Computed values

* RbCeSe2 (R-3m): r2SCAN+rVV10 maximum spin moment within an atomic sphere 1.01 μ_B
* NaAg2AlF8 (C2/m): r2SCAN meta-GGA maximum spin moment within an atomic sphere 0.56 μ_B
* K2TcI2Br4 (C2/m): r2SCAN+rVV10 maximum spin moment within an atomic sphere 2.21 μ_B
* Nb4Fe4Si7 (I4/mmm): r2SCAN meta-GGA maximum spin moment within an atomic sphere 1.62 μ_B, average spin splitting within 1 eV below the valence band maximum 0.044 eV, splitting between spin-up and spin-down bands averaged over the bottom 1 eV of empty states 0.050 eV, maximum spin polarisation of the current 12 %, energy change from the most favourable altermagnetic order to the most favourable competing order 2.7 meV per magnetic atom
* CrVO3 (P1): r2SCAN+U maximum spin moment within an atomic sphere 2.42 μ_B
* SrMnRhP2 (I-4m2): r2SCAN meta-GGA maximum spin moment within an atomic sphere 3.07 μ_B
* Mn(N2H5)2(SO4)2 (P-1): r2SCAN+U+rVV10 maximum spin moment within an atomic sphere 4.27 μ_B
* FePd9Ga2 (P4/mmm): r2SCAN meta-GGA maximum spin moment within an atomic sphere 3.58 μ_B
* YRhF7 (P2_1/c): r2SCAN meta-GGA maximum spin moment within an atomic sphere 0.56 μ_B, energy change from the most favourable altermagnetic order to the most favourable competing order -3.4 meV per magnetic atom
* YNi2 (P6/mmm): r2SCAN meta-GGA maximum spin moment within an atomic sphere 0.40 μ_B
* MnTe (Pnma): r2SCAN+rVV10 maximum spin moment within an atomic sphere 4.28 μ_B, energy change from the most favourable altermagnetic order to the most favourable competing order -76 meV per magnetic atom [expt.: MnTe (hexagonal NiAs type, P63/mmc): ordered moment 4.8 μB (for Mn, neutron diffraction)]
* Mn2Ge (Pnma): r2SCAN meta-GGA maximum spin moment within an atomic sphere 3.77 μ_B, average spin splitting within 1 eV below the valence band maximum 0.079 eV, splitting between spin-up and spin-down bands averaged over the bottom 1 eV of empty states 0.086 eV, maximum spin polarisation of the current 14 %, energy change from the most favourable altermagnetic order to the most favourable competing order 6.9 meV per magnetic atom
* Nb3IBr7 (P3m1): r2SCAN+rVV10 maximum spin moment within an atomic sphere 0.18 μ_B
* CaFeIrSi2 (I-4m2): r2SCAN meta-GGA maximum spin moment within an atomic sphere 2.15 μ_B
* GdCuOSe (P4/nmm): r2SCAN meta-GGA maximum spin moment within an atomic sphere 6.84 μ_B
* MnRu (Pnma): r2SCAN meta-GGA maximum spin moment within an atomic sphere 3.45 μ_B, energy change from the most favourable altermagnetic order to the most favourable competing order -103 meV per magnetic atom
* SrFe4Sb12 (Im-3): r2SCAN meta-GGA maximum spin moment within an atomic sphere 1.46 μ_B, energy change from the most favourable altermagnetic order to the most favourable competing order -22 meV per magnetic atom
* MnRh14Pt (P4/mmm): r2SCAN meta-GGA maximum spin moment within an atomic sphere 3.83 μ_B
* MnIr6Zn (P4/mmm): r2SCAN meta-GGA maximum spin moment within an atomic sphere 3.22 μ_B
* MnAuGa (P-6m2): r2SCAN meta-GGA maximum spin moment within an atomic sphere 4.19 μ_B
* La2Ru3Zn (R-3m): r2SCAN meta-GGA maximum spin moment within an atomic sphere 0.78 μ_B
* CsGdS4 (P4/nbm): r2SCAN+rVV10 maximum spin moment within an atomic sphere 6.99 μ_B
* GdMgB5O10 (P21/c): r2SCAN meta-GGA maximum spin moment within an atomic sphere 6.87 μ_B, energy change from the most favourable altermagnetic order to the most favourable competing order 0.0 meV per magnetic atom
* HgMn(SCN)4 (I-4): r2SCAN meta-GGA maximum spin moment within an atomic sphere 3.92 μ_B
* RbSc2Cl6 (C2/m): r2SCAN+rVV10 maximum spin moment within an atomic sphere 0.32 μ_B
* SrV(AsO4)2 (C2/m): r2SCAN+U maximum spin moment within an atomic sphere 0.80 μ_B
* BaRuV2O8 (P-3): r2SCAN meta-GGA maximum spin moment within an atomic sphere 1.08 μ_B
* CaCoGa3 (Pnma): r2SCAN meta-GGA maximum spin moment within an atomic sphere 0.84 μ_B
* Ti5CoSb3 (P6_3/mcm): r2SCAN meta-GGA maximum spin moment within an atomic sphere 1.46 μ_B, average spin splitting within 1 eV below the valence band maximum 0.064 eV, splitting between spin-up and spin-down bands averaged over the bottom 1 eV of empty states 0.057 eV, maximum spin polarisation of the current 0.0 %
* CuNiSeS (R3m): r2SCAN meta-GGA maximum spin moment within an atomic sphere 0.88 μ_B
* Ca3LaV4O12 (Pm): r2SCAN+U maximum spin moment within an atomic sphere 0.96 μ_B, average spin splitting within 1 eV below the valence band maximum 0.004 eV, splitting between spin-up and spin-down bands averaged over the bottom 1 eV of empty states 0.003 eV, energy change from the most favourable altermagnetic order to the most favourable competing order 12 meV per magnetic atom
* AgTcCl4 (P-1): r2SCAN+rVV10 maximum spin moment within an atomic sphere 0.85 μ_B